Simulation summary

Within PET-OMat-S (machine-learned potential), LuScNi4O8 (C2/m) is found to have a bulk modulus B of 148 GPa.
ordered Mo0.75W0.25S2 (Imm2) was studied in optB88-vdW (remark: doubtful: it includes the strain energy of another functional's geometry), where its ΔHf equals -1.03 eV/atom.
Within DFT (PBE), TiNbN2 (P4/mmm) (under biaxial strain of +0.75% in the (001) plane) is found to have a relative change in the (001) interplanar spacing of -0.310 %.
Within GW (G₀W₀@LDA), ScInGaN3 (P3m1) (under biaxial strain of -2.4% in the (10-10) plane) is found to have a calculated lowest direct band-gap energy E_dir of 2.922 eV.
Within PET-OMAD-S (machine-learned potential), PbSn (R-3m) (input structure in space group R3m) (remark: doubtful: it relaxed to a cell whose proportions differ from the given one's by over 8%) is found to have a ΔHf of 0.10 eV/atom.
Si (Ia-3) was studied in EDIP (force field), where its lowest Γ-point phonon frequency excluding acoustic modes (imaginary reported as negative) equals 97.07 cm^-1.
niobium(III) nitride (NbN) (Fm-3m) was studied in r²SCAN+rVV10, where its ⟨vF⟩ equals 9.070 10⁵ m/s.
B2 TiCu (Pm-3m) was studied in EAM (force field), where its relative total energy (P-6m2 phase taken as zero) equals -66.83 meV/atom.
LaIr3Ge2 (P6/mmm) was studied in AM05, where its mean atomic volume equals 17.4 Å3/atom.
Within rigid-ion Morse (force field), ZrGeSi2O8 (Pm) is found to have a mean atomic volume of 9.7 Å3/atom.
ZrW3TiC5 (R3m) was studied in DFT (PBEsol), where its mean atomic volume equals 10.6 Å3/atom.
platinum(IV) selenide (PtSe2) (P-3m1) (at the lattice parameters of HfSe2) was studied in r2SCAN meta-GGA, where its calculated VBM–CBM gap equals 0.75 eV. When PtSe2 (1T, P-3m1) is measured, the band gap is 0.62 eV (film, bilayer, scanning tunneling spectroscopy).
BaSnO2S (P4/mmm) (3 GPa) was studied in DFT (PBEsol), where its mean atomic volume equals 17.3 Å3/atom.
gamma-Ge3N4 (Fd-3m) was studied in DFT (PBE), where its mean atomic volume equals 10.3 Å3/atom.
Within rSCAN, Ba3RhMn2O9 (R3m) is found to have a net spin moment of 0.07 μ_B/atom.
Within DFT (PBE), Fe4Co3Pt (P4/mmm) (under biaxial strain of +2% in the (100) plane) is found to have a net spin moment of 2.14 μ_B/atom.
Within r2SCAN meta-GGA, cubic MoC (Fm-3m) is found to have a mean atomic volume of 10.4 Å3/atom.
Within optB86b-vdW, HfZrRe2Si2 (P-62m) is found to have a DOS near EF (about ±0.4 eV) of 0.258 states/eV per atom and a total energy with respect to the Amm2-ordered phase of -0.721 meV/atom.
Sb2Pb2O7 (Fd-3m) (+1% [110] uniaxial strain) was studied in DFT (PBE), where its strain energy equals -1.968 meV/atom and its longitudinal stress in uniaxial tension (+) or compression (−) equals 1.834 GPa.
Zr4Al3C6 (P63/mmc) (-1.5% uniaxial strain along [0001]) was studied in r2SCAN meta-GGA, where its unit-cell edge length a equals 3.357 Å, its c lattice constant equals 32.55 Å, its crystal density equals 5.415 g/cm^3, its average nearest-neighbor distance equals 2.162 Å, its minimum distance from C to its nearest neighbors equals 1.938 Å and its longest C–X distance (X = first-shell neighbor) equals 2.393 Å.
Within PET-OMat-S (machine-learned potential), CuAl5 (R-3c) is found to have a mean atomic volume of 15.6 Å3/atom.
Within DFT (PBEsol), HfMoTi2O8 (Pmmm) is found to have a maximum site-projected spin moment of 1.451 μ_B.
A 2D form of ordered InSe0.5S0.5 (uniaxial strain εyy = +1%, y in-plane and ⊥ shortest lattice vector) was studied in PBEsol+D3, where its valence band maximum below the vacuum level equals 6.14 eV.
In4SeS3 (Pm) was studied in DFT (PBEsol), where its bulk modulus B equals 33 GPa.
Li3Ni4SbO8 (C2/m) was studied in PBE+U, where its maximum site-projected spin moment equals 1.770 μ_B.
Within DFT (PBEsol), ordered W0.25Mo0.75 (C2/m) (R-3m configuration) is found to have a calculated VBM–CBM gap of 0.00 eV.
Within DFT (PBEsol), ordered Ge0.125Si0.875C (P3m1) is found to have a calculated lowest direct band-gap energy E_dir of 3.218 eV.
Within r2SCAN meta-GGA, Cd3BN3 (P4/mmm) (+2% [100] uniaxial strain) is found to have a mean atomic volume of 13.5 Å3/atom.
Ge4S3Se (C2/m) was studied in SevenNet-l3i5 (machine-learned potential) (remark: without LO-TO splitting), where its highest phonon wavenumber at q = 0 (without LO–TO splitting) equals 237 cm^-1.
Within DFT (PBEsol), ReTaAs3 (Cm) (+2% biaxial strain in the (100) plane) is found to have a mean atomic volume of 17.8 Å3/atom.
Cu4NH (P-43m) was studied in PET-OMat-S (machine-learned potential), where its lowest Γ-point phonon frequency excluding acoustic modes (imaginary reported as negative) equals 55.84 cm^-1.
Within DFT (PBE), α-lithium iodate (under biaxial strain of +2% in the (0001) plane) is found to have a lowest Γ-point phonon frequency excluding acoustic modes (imaginary reported as negative) of 62.64 cm^-1, an ε∞ (isotropic average) of 3.463, a mean long-wavelength refractive index of 1.861 and a birefringence (ne − no) of -0.153. In experiments on unstrained LiIO3 (P63), the electronic permittivity is 3.61 (in the basal plane, measured optical dielectric tensor) and the refractive index is 1.86 (single crystal). In experiments on unstrained LiIO3 (α, P63), the size of the birefringence is 0.15 (single crystal, approximate, no - ne).